Computed values

Al1 As2 B4 Sb3 [Imm2, No. 44] by PET-MAD-S 1.6 (machine-learned potential) -> volume 18 Å³/atom
Sr2SI2 [C2/m] by rev-vdW-DF2 -> volume 37 Å³/atom
I1 La1 O4 Y2 [P4/mmm, No. 123] by DFT (r2SCAN) -> volume 19 Å³/atom
Ba1 Ca1 Co2 O5 [P4/mmm, No. 123] by DFT (PBEsol) (remark: doubtful) -> volume 12 Å³/atom
SrIrSi2Ge [Fmm2] by DFT (r2SCAN) -> volume 19 Å³/atom
Hg1 O2 Rb2 [I4/mmm, No. 139] by DFT (PBEsol) -> volume 24 Å³/atom; vs expt.: volume 24.20 Å³/atom (diffraction)
In5SnSbAs2Te [P1] by DFT (PBEsol) -> volume 32 Å³/atom
Ni3 P4 Pd1 Zr3 [Pm, No. 6] by DFT (PBEsol) -> volume 15 Å³/atom
Pb4 S1 Se1 Te2 [P4mm, No. 99] by PET-OMat-S (machine-learned potential) -> volume 32 Å³/atom
As1 Ir2 La2 P3 Ru2 [C2, No. 5] by hybrid DFT (HSE06) -> volume 18 Å³/atom
Ag4 Pd5 [I4/mmm, No. 139] by EAM (force field) -> volume 16 Å³/atom
Au1 Bi1 Sr1 [F-43m, No. 216] by DFT (PBEsol) -> volume 29 Å³/atom; vs expt.: Au1 Bi1 Sr1 (P63/mmc): volume 28.80 Å³/atom (diffraction)
Cd3 Ir4 Si1 [Fmmm, No. 69] by hybrid DFT (HSE06) -> volume 15 Å³/atom
CsCo2P2 [I4/mmm] by DFT (PBEsol) -> volume 19 Å³/atom
Co2AuAgSn4 [C2/m] by DFT (r2SCAN) -> volume 19 Å³/atom
ordered ZrSe₀.₂₅S₀.₇₅ [C2, No. 5] by SevenNet-0+D3(BJ) (machine-learned potential) -> volume 18 Å³/atom